C14 Mn2Ta
functional: r²SCAN+D3
remark: in its own antiferromagnetic order
magnetic moment: 0.0 μB/atom

1:2 ordered perovskite barium magnesium tantalate
functional: hybrid DFT (HSE06)
volume: 14 Å³/atom
experiment: volume 13.65 Å³/atom (diffraction)

layered LCO [R-3m]
functional: BLYP
remark: the highest polar mode's
TO phonon at Γ: 521 cm⁻¹

tetragonal BaC2 [I4/mmm]
functional: PBE0
theoretical band gap: 3.6 eV

L12 In3Tm
functional: DFT (LDA)
lattice constant a: 4.473 Å
experiment: a = 4.561 Å (ordered Cu3Au type)

monoclinic boron carbide [Cm]
functional: AM05
remark: in the model cell's axes, which needn't be the real crystal's
elastic constant C11: 499 GPa
elastic constant C12: 107 GPa
elastic constant C13: 97.8 GPa
elastic constant C33: 559 GPa
elastic constant C44: 199 GPa
elastic constant C66: 185 GPa

chalcopyrite CdGeAs2 [I-42d], on the r2SCAN+rVV10 structure
functional: r²SCANh
theoretical least direct gap: 0.60 eV
experiment: band gap 0.57 eV

thortveitite-type manganese(II) pyrophosphate
functional: DFT-PBE
electronic permittivity: 3.44

hausmannite (trimanganese tetraoxide)
functional: PBE+D3
remark: D3 may have made this false
lattice constant a: 5.728 Å
lattice constant c: 9.433 Å
experiment: a = 5.76, c = 9.44 Å (hausmannite)

orthorhombic zinc monoantimonide
functional: AM05
longitudinal speed of sound: 3.83 km/s
transverse speed of sound: 2.20 km/s
Debye temperature: 252 K
experiment: longitudinal speed of sound 4.088 km/s (polycrystal, 295 K, ultrasonic pulse-echo), transverse speed of sound 2.206 km/s (polycrystal, 295 K, ultrasonic pulse-echo), Debye temperature 225 K (orthorhombic, 80 K)

monoclinic In2Li2SiSe6 [Cc]
functional: AM05
lattice constant a: 12.712 Å
lattice constant b: 7.466 Å
lattice constant c: 12.652 Å
cell angle β: 109.74 degrees
experiment: a = 12.621, b = 7.379, c = 12.58 Å (single crystal, 296 K, single-crystal diffraction, on the paper's own axes)

orthorhombic lanthanum nickel carbide [Amm2]
functional: r²SCAN+rVV10
longitudinal speed of sound: 6.22 km/s
transverse speed of sound: 3.56 km/s
Debye temperature: 489 K
experiment: Debye temperature 450 K (orthorhombic Amm2, ceramic, calorimetric, specific heat)